Computed values

* TiMo [Cmmm]: rSCAN volume per atom 15.8 Å³ per atom
* BaSrMg4P4 [P-3m1]: PBE volumetric mass density 3.037 g/cm^3, average nearest-neighbour interatomic distance 2.745 angstrom, a-axis length 4.349 angstrom, length of lattice vector c 14.89 angstrom, avg. NN distance at the P site (4 neighbors) 2.630 angstrom
* La₂FeAlO₆ [R3̄]: HSEsol (remark: doubtful: the run may have ended in a false, metastable or unconverged electronic or spin state) maximum site-projected spin moment 0.958 Bohr magnetons
* LiAuCl₂ [P4/mmm]: PBE ΔEf -0.61 eV atom⁻¹
* Ta₆NbC₇ [Immm], under biaxial strain of +2% in the (010) plane: PBEsol volume per atom 11.3 Å³ per atom
* InAl₅N₅As [P3m1]: rVV10 volumetric mass density 4.117 g/cm^3, average nearest-neighbour interatomic distance 1.954 angstrom, a-axis length 3.276 angstrom, length of lattice vector c 17.12 angstrom, avg. NN distance at the In site (3 neighbors) 2.122 angstrom
* LaB₅P [P4mm]: PBE ΔEf -0.17 eV atom⁻¹
* RuNiSi4 [R-3m]: PBEsol ΔEf -0.41 eV atom⁻¹
* MgS [F4̄3m]: HSE06 computed electronic band gap 4.57 eV
* Cs2NaInCl6 [Fm-3m], +1.6% biaxial strain in the (001) plane, other dimensions held: HSE06@PBE computed electronic band gap 4.49 eV [experiment: unstrained Cs2NaInCl6 (Fm-3m): optical gap = 4.9 eV (powder, UV-vis absorption)]
* ordered HfSe₀.₅Te₁.₅ [Pm]: PET-MAD-S 1.6 (machine-learned potential) (remark: without LO-TO splitting) highest Γ-point phonon frequency 197 cm-1
* Bi₃SbSe₃Te₃ [Cm], under biaxial strain of +1% in the (001) plane: PBEsol volume per atom 30.6 Å³ per atom
* Ba₃BPO₃ [P6₃/mmc], under biaxial strain of +2% in the (0001) plane: PBE E(ε) − E(0) 6.579 meV per atom, mean biaxial stress (tension positive) 2.195 GPa
* NiTi₂As₂O₁₀ [P2₁/c]: r2SCAN magnetic moment 0.13 μB/atom
* MoRu₂Ni₂Al₄ [P3m1]: PET-OMat-S (machine-learned potential) C44 41.25 GPa, Poisson's ratio νH in the Hill approximation 0.440
* AuCo₄GaS₈ [F4̄3m], P = 4 GPa: HSE06 computed direct band gap 2.066 eV
* LiMnAsO4 [Pnma], +0.5% uniaxial strain along [001]: PET-OMat-S (machine-learned potential) (remark: not the ground state) E(ε) − E(0) 0.122 meV per atom, uniaxial stress σ (positive in tension) 0.666 GPa
* rhodochrosite (MnCO₃) [R3̄c], under biaxial strain of -3% in the (0001) plane: PBE εzz (z normal to the (0001) plane) 3.521 %
* CdZrO₃ [R3c], uniaxial strain ε = -1.5% along [11̄00]: PBEsol volume per atom 12.8 Å³ per atom
* K₂MgH₄ [I4/mmm], under biaxial strain of +1.2% in the (001) plane: PBE+D3(BJ) volume per atom 15.6 Å³ per atom [experiment: unstrained K2MgH4 (I4/mmm): volume = 15.82 Å³/atom (diffraction)]
* Fe₂GaP [P2₁], under biaxial strain of +4.5% in the (001) plane: PBEsol density of states N(E) averaged over approximately EF ± 0.2 eV 0.702 states/eV per atom, spin polarization near the Fermi level -60.56 %, maximum site-projected spin moment 1.134 Bohr magnetons, E(ε) − E(0) 32.90 meV per atom, mean biaxial stress (tension positive) 9.824 GPa
* BaZrO₂Se [P4/mmm]: MACE-MPA-0 (machine-learned potential) volume per atom 20.3 Å³ per atom
* B2 ScAl [Pm-3m]: PBEsol C44 96.78 GPa, Poisson's ratio νH in the Hill approximation 0.272
* Si₈C₃Ge₅ [Cm], under biaxial strain of -1.2% in the (001) plane: PET-OMat-S (machine-learned potential) volume per atom 17.2 Å³ per atom
* Ti₄C₃N [R3̄m], under biaxial strain of -2% in the (0001) plane: PBE density of states N(E) averaged over approximately EF ± 0.2 eV 0.227 states/eV per atom, E(ε) − E(0) 15.27 meV per atom, mean biaxial stress (tension positive) -12.32 GPa
* ordered Cd₀.₅Hg₀.₅Se [P3m1], under biaxial strain of -3% in the (112̄0) plane: PBE+D3 E(ε) − E(0) 7.687 meV per atom, mean biaxial stress (tension positive) -1.267 GPa
* Pt₄AuCuSn₂ [Amm2]: r2SCAN density of states N(E) averaged over approximately EF ± 0.2 eV 0.330 states/eV per atom
* ZrNb₃Si₄ [Pmm2]: PET-OMAD-S (machine-learned potential) Voigt–Reuss–Hill shear modulus 58.48 GPa, Young's modulus (Voigt–Reuss–Hill average) 155.4 GPa, Poisson's ratio νH in the Hill approximation 0.329, aggregate compressional wave velocity VP 6.097 km s⁻¹, transverse wave speed cT in a polycrystalline solid 3.080 km s⁻¹, Debye temperature derived from elastic moduli 406.0 K
* KFe2S6 [Fd-3m]: PBE (remark: not the ground state) volumetric mass density 3.028 g/cm^3, average nearest-neighbour interatomic distance 2.381 angstrom, a-axis length 11.46 angstrom, avg. NN distance at the Fe site (6 neighbors) 2.269 angstrom
* HfSiO₄ [P4̄2₁m], P = 5 GPa: LDA conduction-band effective mass 1.30 m_e
* ordered MoS₀.₅Se₁.₅, 2D form, ε_biax = -0.8% in plane: optB86b-vdW conduction-band effective mass 0.56 m_e
* AuBiH4 [Cmmm]: LDA density of states N(E) averaged over approximately EF ± 0.2 eV 0.260 states/eV per atom